Q: What does rigid-ion Morse (force field) give for rutile germanium dioxide (P4<sub>2</sub>/mnm) (-2% strain applied along the [001] axis)?
A: The volume is 9 Å³ per atom.
Experiment gives unstrained GeO2 (P42/mnm) a volume of 9.22 Å³/atom (diffraction).

Task: estimate the HSE06 hybrid DFT result for SrAu<sub>2</sub>AgAl<sub>2</sub> (C2/m).
Answer: volume 21 Å³ per atom

Q: What does GGA-PBEsol give for manganese thiogallate (MnGa<sub>2</sub>S<sub>4</sub>) (I-4) (-3% (001) biaxial strain)?
A: The volume is 20 Å³ per atom.
When unstrained MnGa2S4 (C2/c) is measured, the volume is 20.77 Å³/atom (diffraction).

Q: What does PET-OMAD-S (machine-learned potential) give for Nb<sub>6</sub>RhAu (Pm-3)?
A: The volume is 17 Å³ per atom.

Task: estimate the GGA-PBEsol result for LaZnSi (P-6m2) (+1% (0001) biaxial strain).
Answer: volume 22 Å³ per atom

Q: What does WC give for silver aluminum sulfide (AgAlS<sub>2</sub>) (R-3m)?
A: The volume is 19 Å³ per atom.
Experimentally, AgAlS2 (P3m1) has a volume of 18.14 Å³/atom (diffraction).

Task: estimate the GGA-PBEsol result for Ti<sub>5</sub>Ir<sub>4</sub>Al (P4/mmm).
Answer: volume 15 Å³ per atom

Task: estimate the r2SCAN meta-GGA result for molybdenum dinitride (MoN<sub>2</sub>) (P6<sub>3</sub>/mmc) (P = 7.5 GPa).
Answer: volume 9 Å³ per atom

Q: What does r2SCAN meta-GGA give for Ga<sub>5</sub>P<sub>4</sub>Sb (R3m)?
A: The volume is 22 Å³ per atom.

Q: What does r2SCAN+rVV10 give for NiZn<sub>5</sub> (R32)?
A: The volume is 13 Å³ per atom.

Q: What does DFT-LDA give for InSbSe (Pm)?
A: The volume is 32 Å³ per atom.

Task: estimate the vdW-DF-cx result for SiO2 (P1).
Answer: volume 17 Å³ per atom
When SiO2 (P1) is measured, the volume is 14.74 Å³/atom (diffraction).

Task: estimate the PET-OMAD-S+D3(BJ) (machine-learned potential) result for Al<sub>2</sub>P<sub>2</sub>Se<sub>5</sub>S (Cm).
Answer: volume 23 Å³ per atom

Q: What does r2SCAN+rVV10 give for Sn<sub>2</sub>Ge<sub>3</sub>S<sub>2</sub>Se<sub>3</sub> (R3m)?
A: The volume is 24 Å³ per atom.

Task: estimate the PET-MAD-S 1.6 (machine-learned potential) result for MgO (Fm-3m).
Answer: volume 9 Å³ per atom
In experiments on it, the volume is 9.34 Å³/atom (300 K, diffraction).

Task: estimate the MS-PBEl result for LaTiIr<sub>2</sub>Ga (I-4m2).
Answer: volume 19 Å³ per atom